MgHg4S5 (I-4m2), (100) surface, 6.2 Å film by PBE+D3 -> theoretical electronic band gap 1.29 eV
ordered GaAs<sub>0.8</sub>Sb<sub>0.2</sub> (R3m), (11-20) facet, 4.1 Å thick film by WC -> theoretical electronic band gap 1.50 eV
Hf2VS3Te3 (Cm) by LDA (remark: doubtful) -> theoretical electronic band gap 0.00 eV
InGaPAs (R3m), (11-20) surface, 6.2 Å film by r²SCAN+D3(BJ) -> theoretical electronic band gap 0.72 eV
AlSb (F-43m) by HSE06 -> theoretical electronic band gap 1.87 eV [experiment: band gap 1.63 eV (zincblende)]
PtPdNi<sub>2</sub> (Pmmm), (110) facet, 8.7 Å thick film by PBE -> theoretical electronic band gap 0.00 eV
SnSSe (P3m1), atomically thin sheet, 3-layer by LDA (VWN) -> theoretical electronic band gap 0.68 eV [experiment: SnSSe (alloy, P-3m1): band gap 1.59 eV (nanostructure, diffuse reflectance)]
HfSiO<sub>4</sub> (I4<sub>1</sub>/amd) by r2SCAN -> theoretical electronic band gap 6.00 eV [experiment: HfSiO4 (amorphous): band gap 6.0 eV]
PtAgCu<sub>2</sub> (Pmm2) by r2SCAN -> theoretical electronic band gap 0.00 eV
zinc-blende GaP (F-43m), (110) facet, 17.5 Å thick film by HSE06@PBE -> theoretical electronic band gap 1.75 eV [experiment: bulk GaP (cubic, F-43m): band gap 2.26 eV (300 K)]
TiNbN<sub>2</sub> (P3m1), (11-20) facet, 9.6 Å thick film by PBEsol -> theoretical electronic band gap 0.00 eV
TaWMo<sub>2</sub> (Fm-3m), (110) facet, 4.5 Å thick film by PW91 -> theoretical electronic band gap 0.00 eV
Cr<sub>2</sub>SbBr<sub>2</sub>I (Pmm2) by HSE03 -> theoretical electronic band gap 0.00 eV
ordered Sr<sub>0.5</sub>Ca<sub>0.5</sub>Te (P4/mmm), (110) facet, 9.7 Å thick film by r2SCAN -> theoretical electronic band gap 2.27 eV
tetragonal KHF<sub>2</sub>, (100) facet, 5.6 Å thick film by PBE0@PBE -> theoretical electronic band gap 9.81 eV
GeSb<sub>2</sub>Te<sub>4</sub> (R3m) by HSE06 -> theoretical electronic band gap 0.38 eV
anti-CdCl2-type Cs2O (R-3m), (11-20) surface, 14.4 Å film by HSE06@PBE -> theoretical electronic band gap 2.07 eV [experiment: Cs2O (R-3m): band gap 2.0 eV (n-type)]
HfTiSi2 (Pmc21), (010) surface, 15.3 Å film by RPBE -> theoretical electronic band gap 0.00 eV
TiNbC (P3m1), (11-20) facet, 4.6 Å thick film by PBEsol -> theoretical electronic band gap 0.00 eV
ZnTe, (10-10) film, about 11 Å thick, with Se for the outermost Te by PBE -> theoretical electronic band gap 1.59 eV
TiNbB<sub>2</sub> (Amm2), (010) facet, 9.8 Å thick film by r2SCAN -> theoretical electronic band gap 0.00 eV
Al2B4P5N (Cm) by PBE -> theoretical electronic band gap 0.95 eV
L21 Ni<sub>2</sub>MnIn, (110) facet, 6.3 Å thick film by PBEsol -> theoretical electronic band gap 0.00 eV
Hg<sub>3</sub>Se<sub>2</sub>Te (Imm2), (010) facet, 13.6 Å thick film by PBE+D3(BJ) -> theoretical electronic band gap 0.25 eV
InB3P2Sb2 (Pm) by PBE -> theoretical electronic band gap 0.00 eV
GaAlInP<sub>3</sub> (P3m1), (11-20) facet, 9.9 Å thick film by PBE -> theoretical electronic band gap 1.06 eV
LaZn<sub>3</sub>O<sub>4</sub> (P-43m) by PBE -> theoretical electronic band gap 0.00 eV
ordered CsBr<sub>0.5</sub>I<sub>0.5</sub> (P4/mmm), (110) facet, 9.3 Å thick film by PBE -> theoretical electronic band gap 3.58 eV
InGa2Al3As6 (Cm) by optB88-vdW -> theoretical electronic band gap 0.87 eV
antifluorite Na<sub>2</sub>Se (Fm-3m), (110) facet, 14.5 Å thick film by r2SCAN -> theoretical electronic band gap 2.55 eV
ordered Hf<sub>0.75</sub>Zr<sub>0.25</sub>N (Imm2), (100) facet, 6.2 Å thick film by LDA -> theoretical electronic band gap 0.00 eV
Na<sub>4</sub>ZrCO<sub>6</sub> (C2) by PBEsol -> theoretical electronic band gap 3.44 eV